DFT results

BaCa5O6 in C2/m by r2SCAN (remark: doubtful) => average electron effective mass 0.56 mₑ
C14H14N4O4 in P-1, +3% biaxial strain in the (001) plane by rVV10 (remark: doubtful) => average electron effective mass 3.12 mₑ
N in P63/mmc by HSE06+D3 => average electron effective mass 1.60 mₑ
zinc-blende CdSe in F-43m, +2.4% biaxial strain in the (110) plane, other dimensions held by PBEsol => average electron effective mass 0.04 mₑ; vs measured: CdSe (F-43m): electron mass 0.119 m_e (film, doped, 10.5 nm, 4.2 K, cyclotron resonance)
PbFCl-type LaSF, +0.5% biaxial strain in the (001) plane by mBJ => average electron effective mass 0.88 mₑ
SrBi2PbO6 in R3, on the lattice of SrBi2TiO6 by SCAN (remark: doubtful) => average electron effective mass 3.38 mₑ
Hf4ZrS6Se4 in P3m1, at 0.5 GPa by r2SCAN => average electron effective mass 0.61 mₑ
MgO in Pm-3m by optB88-vdW => average electron effective mass 0.25 mₑ
Na2PdCl6 in R-3 by r²SCAN-L => average electron effective mass 1.93 mₑ
thortveitite (Sc2Si2O7) by r2SCAN => average electron effective mass 1.96 mₑ
ZnBr3 in C2, on the lattice of CdBr3 by HSE06 (remark: doubtful) => average electron effective mass 2.45 mₑ
C5H13O3P in P21/c by HSE06+D3 => average electron effective mass 0.66 mₑ